- ThSe2Cl2 (C2/m), (001) biaxial strain, ε = +3%: rVV10 volume 30.6 Å³/atom
- ZnPdP (F-43m): DFT-HSE06 volume 15.8 Å³/atom
- ZnGa2ZrN4 (I-4): SevenNet-0+D3(BJ) (machine-learned potential) volume 12.7 Å³/atom
- Z-phase TaCrN: DFT-HSE06 volume 10.9 Å³/atom
- AgBC4P4 (P-43m): DFT-r2SCAN volume 27.4 Å³/atom
- GeAs2 (Pa-3): WC volume 20.6 Å³/atom
- A15 V3Pt (Pm-3n), -0.75% uniaxial strain along [110]: CHGNet 0.3.0 (machine-learned potential) volume 14.0 Å³/atom [lab value: unstrained V3Pt (Pm-3n): volume 13.89 Å³/atom (diffraction)]
- SrIrCuZn (R3m), [1-100] axis strained uniaxially by -1%: DFT-HSE06 volume 21.4 Å³/atom
- chalcopyrite ZnSnAs2: DFT-HSE06 volume 25.5 Å³/atom [lab value: volume 25.04 Å³/atom (diffraction)]
- NbNi2 (Immm), (001) biaxial strain, ε = +1.2%: DFT-PBEsol volume 12.8 Å³/atom
- MgAl2SeSTe2 (P1): MACE-MPA-0 (machine-learned potential) volume 29.0 Å³/atom
- SrMgAgSn2 (I-4m2), [001] axis strained uniaxially by +3%: SevenNet-l3i5 (machine-learned potential) volume 27.4 Å³/atom
- CsCl-type RhIn (Pm-3m), (110) biaxial strain, ε = +0.8%: DFT-r2SCAN volume 16.6 Å³/atom [lab value: unstrained RhIn (Pm-3m): volume 16.32 Å³/atom (diffraction)]
- Ti2RuZn (P4/mmm), [001] axis strained uniaxially by -2%: DFT-HSE06 volume 14.6 Å³/atom
- AlP (Cmc21): DFT (LDA) volume 20.0 Å³/atom
- Sc3NiCu2 (Cmmm), external pressure of 4 GPa: DFT-r2SCAN volume 15.9 Å³/atom